Simulation summary

V3Mo3RhGa [R3], 1 + 1 superlattice; r²SCAN; mean atomic volume: 14.3 A^3/atom
Cu3Sn [P63/mmc]; PET-OMat-S (machine-learned potential); mean atomic volume: 14.5 A^3/atom; vs expt.: Cu3Sn (Cmcm): volume = 14.27 Å³/atom (293 K, diffraction)
Ga2Al2PAs3 [Pmm2]; MACE-MPA-0 (machine-learned potential); mean atomic volume: 22.8 A^3/atom
cesium barium antimonide (CsBaSb) [P63/mmc]; vdW-DF-C09; mean atomic volume: 39.9 A^3/atom
Pt2Pd2SiGe [P4/nmm], 2 + 2 superlattice; PET-OMat-S (machine-learned potential); mean atomic volume: 15.8 A^3/atom
niobium cobalt silicide (NbCoSi) [Pnma]; MACE-MPA-0 (machine-learned potential); mean atomic volume: 13.5 A^3/atom
intermetallic CoIn2 [I4/mcm]; HSE06 (remark: doubtful); mean atomic volume: 19.0 A^3/atom; vs expt.: CoIn2 (Fddd): volume = 18.46 Å³/atom (diffraction)
intermetallic MoCoNi3 [Cm]; r²SCAN (remark: doubtful); mean atomic volume: 11.5 A^3/atom
intermetallic WNiRh [Amm2], periodic 1/1 multilayer; SevenNet-0 (machine-learned potential); mean atomic volume: 13.8 A^3/atom
zinc hafnium oxide (ZnHfO3) [R3c]; r²SCAN (remark: doubtful: two programs disagree under PBEsol); mean atomic volume: 11.5 A^3/atom
intermetallic TaIrRhZn [I-4m2]; PET-OMat-S (machine-learned potential); mean atomic volume: 15.0 A^3/atom
Mo2W2Ir2PtAg [Pmm2], periodic 1/1 multilayer; SevenNet-0 (machine-learned potential); mean atomic volume: 15.6 A^3/atom